crystal & space group & system & functional & remark & result & expt. \\
\hline
ordered Si$_{0.5}$Sn$_{0.25}$Ge$_{0.25}$ & No. 157 & - & DFT-LDA & - & maximum zone-centre vibrational frequency of the computational cell 459.2 cm⁻¹; formation energy referenced to the P-6m2 phases of SiGe and SiSn 12.61 meV/atom & - \\
Cs2HI & P4/mbm & - & BLYP & - & ΔE$_f$ -1.10 eV/atom & - \\
scandium gallium aluminum oxide ScGa$_2$AlO$_6$ & No. 146 & - & GGA-PBE & - & mean atomic volume 10.2 A^3/atom & - \\
hexagonal InGaO$_3$ (10-10) & No. 194 & film 11.5 angstroms in thickness & PBEsol+D3(BJ) & - & calculated min. direct gap 1.093 eV & bulk InGaO3 (β-Ga2O3 type, C2/m): band gap 3.3 eV (approximate) \\
W$_2$MoS$_3$Se$_3$ & No. 8 & nanosheet, 2 ML & PBE+D3(BJ) & - & average distance from each atom to its closest neighbor 2.445 Å; out-of-plane distance between the outermost atoms 9.708 Å; avg. interlayer spacing 6.267 Å & - \\
cadmium manganese telluride Cd$_2$Mn$_3$Te$_5$ & No. 160 & (11-20) surface plane, film 9.0 angstroms in thickness & GGA-PBEsol & not the ground state & vacuum work function 4.56 eV & - \\
scheelite ZrGeO$_4$ & - & - & rigid-ion Morse (force field) & - & mean atomic volume 10.5 A^3/atom & volume 10.41 Å³/atom (diffraction) \\
SiO2 & Cc & (010) surface, 8.8 Å film & Vashishta (force field) & - & specific surface energy 0.21 J/m² & SiO2 (amorphous): mean surface energy 0.27 J/m² (surface enthalpy) \\
GeIn2Te4 & - & neutral Ge-on-In antisite in a sheet, 28-atom cell & r²SCAN & - & out-of-plane distance between the outermost atoms 10.43 Å; average displacement of first-nearest-neighbor atoms away from the defect site -0.006 Å; maximum displacement of a host atom from its unrelaxed position 0.103 Å & - \\
cubic AgCl$_6$Cs$_2$In & - & neutral V$_\text{Cl}$ defect, 30-atom host supercell, chemical potentials taken from the elemental phases & GGA-PBEsol & - & defect formation enthalpy ΔH$_f$ 2.39 eV & - \\
tungsten molybdenum silicide W$_2$MoSi$_6$ & No. 12 & (100) surface plane, film 11.8 angstroms in thickness & rev-vdW-DF2 & doubtful: it includes the strain energy of another functional's geometry & specific surface energy 2.69 J/m² & - \\
ZnGeP$_2$ & No. 115 & neutral missing Ge atom, supercell size: 32 atoms, reference: pure elements & DFT-LDA & doubtful: it includes the strain energy of another functional's geometry & defect formation enthalpy ΔH$_f$ 4.10 eV & - \\
ScBN$_2$ & No. 12 & - & SevenNet-0 (machine-learned potential) & - & mean atomic volume 9.4 A^3/atom & - \\
Ti2SiGe & Pmmm & Zn substituting for Si, 1 in 8 & r²SCAN & doubtful & substitution energy E$_{sub}$ 0.43 eV & - \\
schiavinatoite (BNbO$_4$) & - & - & GGA-PBEsol & - & unit-cell edge length a 6.220 Å; c-axis lattice parameter 5.477 Å; ρ$_{calc}$ 5.257 g/cm3; average distance from each atom to its closest neighbor 1.565 Å; minimum atomic pair distance r$_{min}$ 1.470 Å & a = 6.214, c = 5.476 Å (zircon type), density 5.27 g/cm³ (zircon type, X-ray density) \\
yttrium scandium aluminum nitride YScAlN$_3$ & No. 156 & (11-20) surface plane, film 4.8 angstroms in thickness & PET-OMAD-S+D3(BJ) (machine-learned potential) & - & specific surface energy 3.08 J/m² & - \\